[DFT-r2SCAN] SnMoNi₆ in Pmm2, no. 25, 1 + 1 superlattice: formation energy = -0.06 eV per atom
[DFT (LDA)] Ti₂FeNiSn₂ in P4̄m2, no. 115, 2 + 2 superlattice (remark: doubtful: it includes the strain energy of another functional's geometry): formation energy = -0.35 eV per atom
[DFT-PBEsol] ordered Mg₀.₂₅Zn₀.₂₅Cd₀.₅Te in P4̄m2, no. 115, 1 + 1 superlattice: volume = 32.4 Å³ per atom
[LAK] GeBi2SeTe3, sheet (remark: doubtful): electron affinity = 4.04 eV
[HSE03] indium monotelluride, 2D sheet: calculated band gap = 2.13 eV
[DFT (LDA)] MoVS₂TeSe in P3m1, no. 156, 2 + 2 superlattice: density of states within about 0.4 eV of the Fermi level = 0.430 states/eV per atom, spin polarisation near the Fermi level = -10.61 %, largest spin moment on one atom = 0.577 μB
[EAM (force field)] CoPtNi₄Cu₂ in P3m1, no. 156, 1 + 1 superlattice: volume = 11.6 Å³ per atom
[DFT-PBEsol] ordered Cd₀.₇₅Zn₀.₂₅Te₀.₅Se₀.₅ in Pm, no. 6: electron effective mass = 0.06 electron masses
[EAM (force field)] Fe₄CoNiPt₂ in Pmmm, no. 47, 2 + 2 superlattice: volume = 11.9 Å³ per atom
[DFT-PBEsol] InSn in P3m1, no. 156, 4 + 4 superlattice: volume = 25.8 Å³ per atom
[DFT (LDA)] Ag2AlGaTe4 in P3m1, 1 + 1 superlattice: formation energy = -0.14 eV per atom
[MACE-MPA-0 (machine-learned potential)] paraelectric lithium tantalate: volume = 11.0 Å³ per atom; vs experiment: LiTaO3 (R3c): volume = 10.56 Å³/atom (diffraction)
[DFT-PBEsol] ThZn₂ in P6/mmm, no. 191: calculated band gap = 0.00 eV
[DFT-PBEsol] CuAu-ordered GaP₀.₅As₀.₅: volume = 21.3 Å³ per atom
[DFT-HSE06] GeSb2Te4, sheet, two layers, turned 180°, Te over Te (remark: doubtful: the step to a band edge, which was taken from another method's bands, may not hold here): calculated band gap = 0.00 eV
[PBE+D3(BJ)] LaGe2 in P6/mmm (remark: doubtful: it includes the strain energy of another functional's geometry): formation energy = -0.70 eV per atom